r2SCAN predicts that Sr3In2Si4 (C2/m) has a volume of 25.7 Å³ per atom.
r2SCAN predicts that Ca3Pt3Cu (Cmcm) has a volume of 21.3 Å³ per atom.
r2SCAN gives NiRh18Zn10B8 (P4/mbm) a volume of 12.1 Å³ per atom. As measured, it has a volume of 12.07 Å³/atom (diffraction).
r2SCAN predicts that Ga2Hf5N3 (R-3m) has a volume of 14.6 Å³ per atom.
r2SCAN+rVV10 predicts that Rh2S2BrCl (Cm) has a volume of 20.4 Å³ per atom.
r2SCAN predicts that Ca2MgCu3 (R-3m) has a volume of 19.3 Å³ per atom.
r2SCAN gives HfTi2Zn3 (P-3m1) a volume of 16.1 Å³ per atom.
r2SCAN gives Y3Sc7Ni4 (C2/m) a volume of 21.5 Å³ per atom.
r2SCAN gives Ba6In2P (P21/c) a volume of 47.2 Å³ per atom.
r2SCAN predicts that NdOs2B2 (Fddd) has a volume of 15.1 Å³ per atom.
r2SCAN gives La2AgZn3Sn4 (P-4m2) a volume of 23.8 Å³ per atom.
r2SCAN+rVV10 predicts that C12H10CoKN10 (C2/c) has a volume of 11.7 Å³ per atom. In the lab, C12H10CoKN10 (C2/c) shows a volume of 12.08 Å³/atom (93 K, diffraction).
r2SCAN+rVV10 gives C8H8N2O2 (P-1) a volume of 8.7 Å³ per atom. In the lab, it shows a volume of 9.40 Å³/atom (293 K, diffraction).
r2SCAN gives V5GaGe2 (I4/mcm) a volume of 13.9 Å³ per atom.
r2SCAN predicts that Ba2H3At (P-3m1) has a volume of 24.5 Å³ per atom.
r2SCAN+rVV10 gives LiBaBi (P63/mmc) a volume of 33.0 Å³ per atom.
r2SCAN predicts that Ni3Pd2Pt6 (P-1) has a volume of 14.2 Å³ per atom.
r2SCAN gives Pd7In (I4/mmm) a volume of 15.4 Å³ per atom.
r2SCAN predicts that Hf2Pd2Au2InAl (P-4m2) has a volume of 17.6 Å³ per atom.
r2SCAN gives ErLuAg2O4 (P-3m1) a volume of 15.8 Å³ per atom.
r2SCAN+rVV10 predicts that Ba6Ge2I3Cl (C2/m) has a volume of 41.4 Å³ per atom.
r2SCAN gives V2Zn2Ga (Cmcm) a volume of 14.2 Å³ per atom.
r2SCAN gives P (Imma) a volume of 16.0 Å³ per atom. When P (Cmce) is measured, the volume is 19.03 Å³/atom (293 K, diffraction).
r2SCAN+rVV10 predicts that C16H17NO2S (P-1) has a volume of 9.0 Å³ per atom.